{"compound": "L12 Ni3Fe", "system": "-1.2% equibiaxial strain in (001)", "method": "EAM (force field)", "volume per atom [Å³/atom]": 11, "experimental value": "unstrained Ni3Fe (Pm-3m): volume 11.14 Å³/atom (diffraction)"}
{"compound": "ordered Mg0.5Zn0.5O", "space_group": "C2/m", "system": "ε_[010] = +3%, uniaxial", "method": "MACE-MPA-0 (machine-learned potential)", "volume per atom [Å³/atom]": 10}
{"compound": "In5GaAsBi5", "space_group": "Pmm2", "method": "PBE+D3(BJ)", "volume per atom [Å³/atom]": 28}
{"compound": "AgCuAl", "space_group": "I4mm", "system": "at p = 16 GPa", "method": "LDA", "volume per atom [Å³/atom]": 13}
{"compound": "Ru5Pt", "space_group": "Pmmn", "system": "-0.75% biaxial strain in the (001) plane", "method": "r2SCAN", "volume per atom [Å³/atom]": 14}
{"compound": "TiVO4", "space_group": "P-421m", "system": "-3% equibiaxial strain in (100)", "method": "MACE-MPA-0 (machine-learned potential)", "volume per atom [Å³/atom]": 10}
{"compound": "NiCu2", "space_group": "C2/m", "method": "MACE-MPA-0 (machine-learned potential)", "volume per atom [Å³/atom]": 12}
{"compound": "HfVTi2Si4", "space_group": "Pmm2", "method": "r2SCAN", "volume per atom [Å³/atom]": 15}
{"compound": "SnPtS4", "space_group": "C2/m", "method": "PBE+D3(BJ)", "volume per atom [Å³/atom]": 20}
{"compound": "BaCuTeF", "space_group": "P4/nmm", "method": "PBE+D3(BJ)", "volume per atom [Å³/atom]": 23}
{"compound": "Al2Cu", "space_group": "P4/mmm", "method": "RPBE", "volume per atom [Å³/atom]": 17, "experimental value": "Al2Cu (I4/mcm): volume 14.96 Å³/atom (diffraction)"}
{"compound": "Ag2AuSn", "space_group": "P3m1", "system": "+1.5% biaxial strain in the (0001) plane", "method": "MACE-MPA-0 (machine-learned potential)", "volume per atom [Å³/atom]": 21}
{"compound": "Ge2Si", "space_group": "I4/mmm", "method": "PBE", "volume per atom [Å³/atom]": 19}
{"compound": "aluminum nitride", "space_group": "F-43m", "system": "-2% equibiaxial strain in (111)", "method": "PW91", "volume per atom [Å³/atom]": 10, "experimental value": "unstrained AlN (P63mc): volume 10.43 Å³/atom (diffraction)"}
{"compound": "PdPb2", "space_group": "I4/mcm", "system": "at p = 1.5 GPa", "method": "MACE-MPA-0 (machine-learned potential)", "volume per atom [Å³/atom]": 24, "experimental value": "PdPb2 (I4/mcm) at ambient pressure: volume 22.95 Å³/atom (diffraction)"}
{"compound": "Pt2Pd2GeSi3", "space_group": "Pm", "system": "-1.5% uniaxial strain along [001]", "method": "PET-MAD-S 1.6 (machine-learned potential)", "volume per atom [Å³/atom]": 15}
{"compound": "copper indium sulfide", "space_group": "C2/m", "method": "PBE", "volume per atom [Å³/atom]": 18, "experimental value": "CuInS2 (I-42d): volume 21.20 Å³/atom (diffraction)"}
{"compound": "lanthanum aluminate", "space_group": "Imma", "system": "+3.6% equibiaxial strain in (001)", "method": "PBEsol", "volume per atom [Å³/atom]": 11, "experimental value": "unstrained LaAlO3 (Pm-3m): volume 11.08 Å³/atom (diffraction)"}
{"compound": "AuAl", "space_group": "Pm-3m", "method": "r2SCAN", "volume per atom [Å³/atom]": 16}
{"compound": "NbTaCSi", "space_group": "R3m", "method": "LDA", "volume per atom [Å³/atom]": 14}
{"compound": "barium manganite", "space_group": "P63cm", "system": "ε_[0001] = +1%, uniaxial", "method": "PBEsol", "volume per atom [Å³/atom]": 14, "experimental value": "unstrained BaMnO3 (P63cm): volume 13.46 Å³/atom (diffraction)"}
{"compound": "Mg2SiGeO6", "space_group": "R3", "method": "PET-OMat-S (machine-learned potential)", "volume per atom [Å³/atom]": 10}
{"compound": "SrMnCO2", "space_group": "Pmmm", "method": "PET-OMat-S (machine-learned potential)", "volume per atom [Å³/atom]": 13}
{"compound": "Mg6Eu2YNi9", "space_group": "P6/mmm", "method": "PBE+U", "volume per atom [Å³/atom]": 17}